We ran r2SCAN+U on the (100) lithium chromium diphosphate surface in P2_1 (top layer O, then O) and found that its μ_loc (topmost Cr atoms) is 2.32 μ_B.
We ran r2SCAN with HSE06 band edges on Va_Te in Cu2La2O2TeS in P4mm (in the growth that favours it most) and found that its formation energy at the VBM for charge state +2 is 1.24 eV and its formation energy at the VBM for charge state 0 is 2.10 eV.
We ran r²SCAN on the (100) ReEuBa2O6 surface in Fm-3m (top layer a half layer of Ba, then O) and found that its surface energy γ is 1.06 J/m2.
When PuRb2I6 in P-1 is calculated with r2SCAN+rVV10, the mean atomic volume is 43.8 Å^3/atom.
When the (100) BiCsGeS4 surface in P2_1/c (top layer BiS2, then S, from the bulk band edges) is calculated with HSE06, the IP is 6.00 eV.
We ran r²SCAN on the (101) surface of CoGe in Pnma (ending in Ge over Ge and 2 Co) and found that its μ_loc (topmost Co atoms) is 1.14 μ_B.
We ran DD-RSH-CAM on Ag_i in IGZO in R3m (remark: further charges may be stable) and found that its (2+/3+) charge transition level above the VBM is 0.96 eV, its (2+/3+) charge transition level below the CBM is 3.51 eV, its (+/2+) charge transition level above the VBM is 1.44 eV, its (+/2+) charge transition level below the CBM is 3.03 eV, its (0/+) charge transition level above the VBM is 4.44 eV and its donor ionization energy (0/+) is 0.03 eV.
When Ti2CaO4 in Cmcm is calculated with r2SCAN+U, the mean atomic volume is 11.1 Å^3/atom. In the lab, Ti2CaO4 (Cmcm) shows a volume of 10.87 Å³/atom (diffraction).